Calculated properties

According to HSE06, a two-dimensional crystal of In2GaTeSe2 has a calculated width of the largest electronic gap close to EF of 2.188 eV and a calculated HOMO-LUMO gap of 2.188 eV.
At the HSE06 level, a H_i^{0} center in cubic antiperovskite Rb3AuO (supercell size: 40 atoms) shows a calculated width of the largest electronic gap close to EF of 0.424 eV and a largest single-site spin moment (m_max) of 0.087 μ_B.
According to HSE06, a Vac_Mg^{0} center (site 1 of 3) in Mg3CdZn3O7 (R3m, rhombohedral) (supercell size: 42 atoms) has a calculated width of the largest electronic gap close to EF of 1.536 eV, a calculated HOMO-LUMO gap of 0.095 eV, a total spin moment per cell of 2 μ_B and a largest single-site spin moment (m_max) of 0.587 μ_B.
According to PBEsol, CdIn2Se4 (Fmm2) (remark: doubtful: it relaxed to a cell whose proportions differ from the given one's by over 8%) has a calculated width of the largest electronic gap close to EF of 0.767 eV and a calculated HOMO-LUMO gap of 0.767 eV. When CdIn2Se4 (P-42m) is measured, the band gap is 1.55 eV (photocurrent spectral response in a photoelectrochemical cell).
According to HSE06, a N_O center (site 6 of 6) in Pb2HfTiO6 (P-1, triclinic) (substituted fraction x = 1/24) has a calculated width of the largest electronic gap close to EF of 1.876 eV, a calculated HOMO-LUMO gap of 1.876 eV, a total spin moment per cell of 1 μ_B and a largest single-site spin moment (m_max) of 0.697 μ_B.
At the PBEsol0 level, CdHg2S2Se (C2) shows a calculated width of the largest electronic gap close to EF of 2.286 eV and a calculated HOMO-LUMO gap of 2.286 eV.
At the B1WC level, ZrSn2Se6 (P-3m1, trigonal) shows a calculated width of the largest electronic gap close to EF of 1.208 eV and a calculated HOMO-LUMO gap of 1.208 eV.
According to HISS, a Lu_Sc center in RbKSc2S4 (P-6m2, hexagonal) (substituted fraction x = 1/8) has a calculated width of the largest electronic gap close to EF of 3.364 eV and a calculated HOMO-LUMO gap of 3.364 eV.